Calculated properties

* TiVRuSn [#216], (110) surface plane, film thickness 8.9 Å: vdW-DF-cx total magnetic moment per atom 0.7 μ_B/atom
* Cs₂MnBr₆, thin (111)-oriented layer, ca. 12 Å thick, in the ordered crystal's own setting, outermost Cs sites occupied by Rb: HSE06 hybrid DFT total magnetic moment per atom 0.3 μ_B/atom
* Ru₃PtGeSi₃, thin (110)-oriented layer, roughly 11 Å in thickness, outermost Si sites occupied by V: DFT (PBEsol) total magnetic moment per atom 0.1 μ_B/atom
* Rb₂PuCl₆ [#164], (101̄0) surface plane, film thickness 12.5 Å: DFT (PBEsol) total magnetic moment per atom 0.4 μ_B/atom
* NiBi₂O₆ [#136], (001) surface plane, film thickness 14.7 Å: DFT-LDA total magnetic moment per atom 0.1 μ_B/atom
* ZrNb₄Mn₅ [#123], (101) surface plane, film thickness 6.0 Å: DFT (PBEsol) total magnetic moment per atom 0.7 μ_B/atom
* PdNi₄ [#139]: HISS total magnetic moment per atom 0.8 μ_B/atom
* Co₃Si, thin (100)-oriented layer, thickness: approx. 8 Å: HSE06 hybrid DFT total magnetic moment per atom 1.2 μ_B/atom
* Fe₇Co₂Al₃ [#71]: DFT (PBEsol) total magnetic moment per atom 1.4 μ_B/atom
* Ag₂CrGaF₈ [#65]: HSE06 hybrid DFT total magnetic moment per atom 0.2 μ_B/atom
* CaMgRu₂O₆ [#149]: N12 (remark: not the ground state) total magnetic moment per atom 0.1 μ_B/atom
* Fe₄Co₃Pd [#141]: r2SCAN meta-GGA total magnetic moment per atom 2.3 μ_B/atom
* Co4NiCu2 [R3m], (11-20) surface, 4.9 Å film: r2SCAN+rVV10 total magnetic moment per atom 1.2 μ_B/atom
* CoPt₂Cu [#166]: DFT-LDA total magnetic moment per atom 0.6 μ_B/atom
* La₃CoGa₃Ge₂ [#189], (101̄0) surface plane, film thickness 6.2 Å: DFT (PBEsol) total magnetic moment per atom 0.0 μ_B/atom
* MoTlOCl₄ [#5], two-dimensional (2D) nanosheet, 2L: r2SCAN+rVV10 total magnetic moment per atom 0.1 μ_B/atom
* KOsOCl₄ [#2]: r2SCAN+D3(BJ) total magnetic moment per atom 0.1 μ_B/atom
* MnFe₃Co₁₀ [#6]: r2SCAN meta-GGA total magnetic moment per atom 2.2 μ_B/atom
* Ti₃WO₈ [#3]: DFT (PBEsol) total magnetic moment per atom 0.2 μ_B/atom
* Mn₃Fe₃Co [#160], (112̄0) surface plane, film thickness 4.9 Å: DFT (PBEsol) (remark: not the ground state; doubtful) total magnetic moment per atom 1.2 μ_B/atom
* TmVO4 [I41/amd], (100) surface, 7.1 Å film: DFT (PBEsol) total magnetic moment per atom 0.3 μ_B/atom
* Cs₂IrCl₄Br₂ [#139], (100) surface plane, film thickness 14.8 Å: HSE12 total magnetic moment per atom 0.1 μ_B/atom
* Co₂NiAl₃ [#156], (112̄0) surface plane, film thickness 4.0 Å: PBEsol+SOC total magnetic moment per atom 0.5 μ_B/atom
* CrNi5 [P-62m], (10-10) surface, 14.7 Å film: r2SCAN meta-GGA total magnetic moment per atom 1.0 μ_B/atom
* Cr₂Ga₂Se₅S [#8]: vdW-DF2 total magnetic moment per atom 0.6 μ_B/atom
* CrCo₃ [#221], (111) surface plane, film thickness 8.0 Å: DFT (PBEsol) (remark: doubtful) total magnetic moment per atom 0.3 μ_B/atom
* Ir8Co [I4/mmm], (100) surface, 8.0 Å film: r2SCAN+rVV10 total magnetic moment per atom 0.2 μ_B/atom
* full-Heusler Ni₂MnSn: r2SCAN meta-GGA total magnetic moment per atom 1.1 μ_B/atom; vs experimental value: saturation moment per atom = 1.012 μB (saturation magnetisation)
* Heusler TiFe₂Si, (110) surface plane, film thickness 4.0 Å: r2SCAN+SOC (remark: doubtful) total magnetic moment per atom 0.5 μ_B/atom
* MnFe3Ni [R3m], (11-20) surface, 6.1 Å film: DFT (PBEsol) (remark: doubtful) total magnetic moment per atom 1.5 μ_B/atom
* MnFe₂PtPd₂ [#2]: r2SCAN meta-GGA total magnetic moment per atom 1.9 μ_B/atom
* Cr₂Ga₂Se₃S₃ [#8]: r2SCAN+rVV10 total magnetic moment per atom 0.6 μ_B/atom